## La3AlGe (Fmmm, No. 69)
r²SCAN results
volume per atom: 28.6 A^3/atom

## YTaN2 (Pnma, No. 62)
r²SCAN results
volume per atom: 12.5 A^3/atom

## trigonal K1.5Na0.5SeO4
r²SCAN+rVV10 results
volume per atom: 15.3 A^3/atom
measured: volume = 16.29 Å³/atom (diffraction)

## Y2Ga7 (P-3m1, No. 164)
r²SCAN results
volume per atom: 18.9 A^3/atom

## BaMgO2 (P3121, No. 152)
r²SCAN results
volume per atom: 17.0 A^3/atom

## Zr2Ag3 (P4/nmm)
r²SCAN results
volume per atom: 19.3 A^3/atom

## AsSe3 (C2/c), no spin
r²SCAN+D4 results
volume per atom: 30.0 A^3/atom

## beryllium selenide (BeSe) (P63/mmc, No. 194)
r²SCAN results
volume per atom: 14.8 A^3/atom